According to DFT (r2SCAN), Zn₃Pt₂Sr in P6/mmm has a phonon resistivity ρ_ph perpendicular to c at T = 300 K of 20.68 μΩ·cm, a phonon contribution to the c-axis resistivity at 300 K of 6.372 μΩ·cm, a λ_e-ph of 0.444 and an electronic mean free path at T = 300 K of 9.549 nm.

At the DFT (LDA) level, InTl₇S₄ in P3m1 (remark: doubtful: the gap is so narrow that the bands may be inverted) shows a direction-averaged hole mass m_h (harmonic mean) of 0.443 m0.

At the DFT-PBEsol level, KAgCl2 in P-4m2 shows a theoretical density of 3.479 g cm⁻³, an average nearest-neighbor distance ⟨d_NN⟩ of 2.724 Å, a unit cell dimension a of 5.144 Å, a unit cell dimension c of 3.930 Å and an average nearest-neighbor distance at the 4-coordinate K site of 3.175 Å.

At the hybrid DFT (HSE06) level, HfSiC₂ in R3m (remark: doubtful: it includes the strain energy of another functional's geometry) shows an E_form of -0.07 eV per atom.

At the optB88-vdW level, LaPdZn2Si in I4mm shows an E_form of -0.60 eV per atom.

According to DFT-PBEsol, Ga4AlP4As in I-4m2 has a lowest zone-center optical phonon frequency (negative if imaginary) of 69.17 1/cm.

At the vdW-DF3-opt1 level, AgF in P6₃/mmc (remark: without LO-TO splitting) shows a highest-frequency Γ mode without LO–TO splitting of 329 1/cm.

At the DFT-PBEsol level, CuAu-ordered InCuS₂ (remark: without LO-TO splitting) shows a highest-frequency Γ mode without LO–TO splitting of 304 1/cm. As measured, InCuS2 (I-42d) has a highest zone-centre phonon of 328 cm⁻¹ (infrared spectroscopy).

According to DFT (r2SCAN), Ti4Cr4C3N in I4mm has a lowest zone-center optical phonon frequency (negative if imaginary) of 191.9 1/cm.

At the DFT-PBEsol level, AlB2-type VB₂ (ε = +3% along [0001], all other strain components zero) shows a near-Fermi-level density of states (DOS, window half-width ≈ 0.2 eV) of 0.438 states/eV per atom, an average Fermi velocity of 4.650 10⁵ m/s, a strain-induced change in total energy of 10.22 meV atom⁻¹ and a uniaxial stress σ (positive in tension) of 14.17 GPa.

At the PET-OMAD-S (machine-learned potential) level, MgHfIrAl in F-43m shows a lowest zone-center optical phonon frequency (negative if imaginary) of 128.0 1/cm.

According to PBEsol+DMFT, T′-La2CuO4 in I4/mmm (-2.25% biaxial strain in the (100) plane, other dimensions held) has a largest long-lived d-shell local moment in the paramagnetic state of 0.173 μ_B, an instantaneous d-shell moment (maximum over sites) of 0.748 μ_B and a quasi-particle mass in units of the bare band mass of 1.580.